Simulation summary

Calculations on Co2UPa (space group Pmma) with r2SCAN yield a volume of 18 Å³ per atom.
With r²SCAN+rVV10, we obtain for La4Ge4Br (space group I-4m2) a volume of 28 Å³ per atom.
In experiments on ThOS (P4/nmm), the volume is 17.62 Å³/atom (100 K, diffraction). With r2SCAN, we obtain for thorium oxysulfide (space group P4/nmm) a volume of 18 Å³ per atom.
With LDA, we obtain for SrBi2Te4 (space group R-3m) a volume of 34 Å³ per atom.
With PBE, we obtain for Sn4NiSr (space group Cmcm) a volume of 25 Å³ per atom.
Calculations on Mo2TaBiS6 (space group C2/m) with optB86b-vdW yield a volume of 20 Å³ per atom.
With r2SCAN, we obtain for LaAsS (space group Pnma) a volume of 24 Å³ per atom.
With r²SCANh, we obtain for HgSrSeS (space group Cm) a volume of 31 Å³ per atom.
With r2SCAN, we obtain for RbC4N3 (space group P-1) a volume of 19 Å³ per atom.
In the lab, HgMg2 (Pnma) shows a volume of 21.05 Å³/atom (diffraction). With r2SCAN, we obtain for HgMg2 (space group Pmma) a volume of 21 Å³ per atom.
With r2SCAN, we obtain for CsLaSe6 (space group P4/nbm) a volume of 31 Å³ per atom.
Calculations on NaYPdSn (space group F-43m) with r2SCAN yield a volume of 20 Å³ per atom.
Calculations on K4HCl2 (space group R-3m) with r²SCAN+rVV10 yield a volume of 34 Å³ per atom.
Calculations on GaZn3Lu (space group I4mm) (spin polarization neglected) with r2SCAN yield a volume of 17 Å³ per atom.
With r²SCAN+U, we obtain for LiMg2F5 (space group C2/m) a volume of 11 Å³ per atom.
Calculations on Ga2NaKSe4 (space group I422) with r²SCAN+rVV10 yield a volume of 24 Å³ per atom.
Calculations on NiHfK2As2 (space group P-4m2) with r²SCAN+rVV10 yield a volume of 24 Å³ per atom.
Calculations on HgAg2GeSe4 (space group Pmn21) with r²SCAN+D4 yield a volume of 26 Å³ per atom.
In experiments on RbNbO3 (Amm2), the volume is 13.63 Å³/atom (300 K, diffraction). With HSE06, we obtain for perovskite-type rubidium niobate (space group Amm2) a volume of 14 Å³ per atom.
Calculations on ReLaPO (space group P4/nmm) with r2SCAN yield a volume of 18 Å³ per atom.
Calculations on Co3Ge2Si (space group P6/mmm) with r²SCAN+rVV10 yield a volume of 13 Å³ per atom.
With r²SCAN+rVV10, we obtain for CsLi2TlCl4 (space group P-4m2) a volume of 25 Å³ per atom.
With r²SCAN+D4, we obtain for Zr3Te4 (space group P-3m1) a volume of 27 Å³ per atom.
Calculations on SnCdNa2O4 (space group P2/m) with r2SCAN yield a volume of 12 Å³ per atom.
As measured, NaMgF3 (Pnma) has a volume of 11.16 Å³/atom (75 K, diffraction). Calculations on NaMgF3 (space group Pnma) with r2SCAN yield a volume of 11 Å³ per atom.
Calculations on Cd2KSbSe4 (space group C2) with r²SCAN+rVV10 yield a volume of 28 Å³ per atom.
With r²SCAN+rVV10, we obtain for GaCu2Te2I (space group I-4m2) a volume of 27 Å³ per atom.
Calculations on InBe2Ti2C2 (space group R-3m) with r2SCAN yield a volume of 11 Å³ per atom.
With PBEsol, we obtain for Bi2Te (space group P-3m1) a volume of 34 Å³ per atom.
Calculations on Li2CoF4 (space group C2/m) with r²SCAN+U yield a volume of 10 Å³ per atom.
When MgCl2 (P-3m1) is measured, the volume is 22.68 Å³/atom (diffraction). Calculations on magnesium dichloride (space group P42/mnm) with r2SCAN yield a volume of 22 Å³ per atom.
With PBEsol, we obtain for BiAl3Zn2Ba4K (space group P-6m2) a volume of 30 Å³ per atom.